First-principles data

* NiS2Se2Ti2 [C2/m]: DFT (PBEsol) volume 16 Å³ per atom
* orthorhombic tridymite (O2Si) [C2221], uniaxially strained by +1.2% along [100]: DFT (PBE) longest distance from Si to its first shell of neighbours 1.626 Å
* FeH6Sn2 [Fm-3m], at the lattice parameters of Pb2FeH6: DFT (PBE) theoretical smallest direct gap 0.387 eV
* Tl4V2O7 [P-3m1], +1% uniaxial strain along [1-100]: DFT (r2SCAN) hole mass (harmonic mean over directions) 0.721 m_e
* GeSc4SnTe8 [C222]: DFT (PBE) theoretical band gap 0.3 eV
* MoReSe4 [P-6m2]: PW91 (remark: doubtful: it includes the strain energy of another functional's geometry) formation energy -0.4 eV per atom
* Cd3Al [P4/mmm], on the lattice of Ga3Al: DFT (PBE) theoretical band gap 0.0 eV
* In2OTe [Ima2]: DFT (PBE) formation energy -0.6 eV per atom
* S [Pm-3m]: revPBE+D3(BJ) (remark: doubtful) longitudinal speed of sound in a polycrystal 6.049 km/s, transverse speed of sound in a polycrystal 2.358 km/s, elastic Debye temperature 315.6 K; vs measured: S (α, orthorhombic, Fddd): Debye temperature = 250 K (40 K)
* ε-Fe: MEAM (force field) elastic constant C44 44.20 GPa, Poisson's ratio (Hill average) 0.377, longitudinal speed of sound in a polycrystal 5.473 km/s, transverse speed of sound in a polycrystal 2.436 km/s, elastic Debye temperature 359.9 K; vs measured: Fe (Im-3m): longitudinal speed of sound = 5.97 km/s (polycrystal, Armco iron, commercial purity), transverse speed of sound = 3240 m/s (298 K, Armco iron); Fe (α, Im-3m): Poisson's ratio = 0.28 (293 K), Debye temperature = 470 K (bulk)
* Fe2MgO4 [I41/amd], uniaxially strained by -2.4% along [100]: PBEsol+U largest spin moment on one atom 4.370 μB; vs measured: Fe2MgO4 (spinel, Fd-3m): ordered moment = 2.48 μB (for Fe, Fe3+ on octahedral B site, 14 mol% Mg on A sites, neutron diffraction)
* BN [Fmm2], uniaxially strained by -1% along [001]: GW (G₀W₀@PBEsol) theoretical band gap 5.0 eV; vs measured: unstrained BN (hexagonal, P63/mmc): band gap = 5.9 eV
* Si4TaTi [F222]: DFT (PBE) density of states within about 0.2 eV of the Fermi level 0.264 states/eV per atom
* ordered GeAs0.5P0.5, 2D slab: hybrid DFT (HSE06) theoretical smallest direct gap 2.282 eV
* CuAg3Cl4 [P-43m]: GFN1-xTB (tight binding) lowest optical phonon at the zone centre (negative if imaginary) 44.09 cm⁻¹
* AsO4Ta [Cmmm]: DFT (PBE) formation energy -2.0 eV per atom
* Al9Ni [P-6m2]: DFT (r2SCAN) volume 15 Å³ per atom
* SrAlGeH [P3m1]: WC (remark: doubtful: it includes the strain energy of another functional's geometry) formation energy -0.6 eV per atom
* Li2MgMn3O8 [R-3m], uniaxially strained by +2.4% along [0001]: DFT (PBEsol) magnetic moment 0.6 μB per atom; vs measured: Li2MgMn3O8 (P4332): net moment = 0.643 μB/atom (roughly, at 1.8 K, by magnetisation measurements, on a polycrystal)
* AlBiGaSb [P3m1]: PW91 (remark: doubtful) shear modulus (Hill average) 22.92 GPa, Young's modulus (Hill average) 58.27 GPa, elastic constant C11 75.35 GPa, elastic constant C12 32.67 GPa, elastic constant C13 18.64 GPa, elastic constant C33 91.04 GPa
* I6KNa2Sb [P4/m]: DFT (PBEsol) (remark: doubtful: the gap is so narrow that the bands may be inverted) electron effective mass 0.11 electron masses
* Co6PbSb [P4/mmm]: DFT (PBE) magnetic moment 0.7 μB per atom
* Cd2MgSeTe2 [P3m1]: revPBE+D3 elastic constant C13 32.76 GPa, elastic constant C33 61.92 GPa, elastic constant C44 8.47 GPa, Poisson's ratio (Hill average) 0.392, longitudinal speed of sound in a polycrystal 3.324 km/s, transverse speed of sound in a polycrystal 1.402 km/s
* AlGa2LuS6 [R3]: DFT (r2SCAN) density 4.539 g/cm³, mean distance to the nearest neighbour 2.378 Å, lattice constant a 6.285 Å, lattice constant c 17.13 Å, mean distance from the S site to its 4 nearest neighbours 2.533 Å